Simulation summary

At the GGA-PBEsol level, U<sub>2</sub>Ir<sub>2</sub>In (P4/mbm) shows a mass density of 16.22 g/cc, a nearest-neighbor distance averaged over all atoms of 2.779 angstrom, a lattice constant a of 7.599 angstrom, a c-axis length of 3.457 angstrom and an average distance from the Ir site to its 9 nearest neighbors of 2.871 angstrom. As measured, U2Ir2In (P4/mbm) has a = 7.596 Å (X-ray diffraction).

According to r2SCAN meta-GGA, Hf<sub>2</sub>PdAs<sub>4</sub> (P-4m2) has a mass density of 9.739 g/cc, a nearest-neighbor distance averaged over all atoms of 2.615 angstrom, a lattice constant a of 3.756 angstrom, a c-axis length of 9.224 angstrom and an average distance from the Pd site to its 4 nearest neighbors of 2.467 angstrom.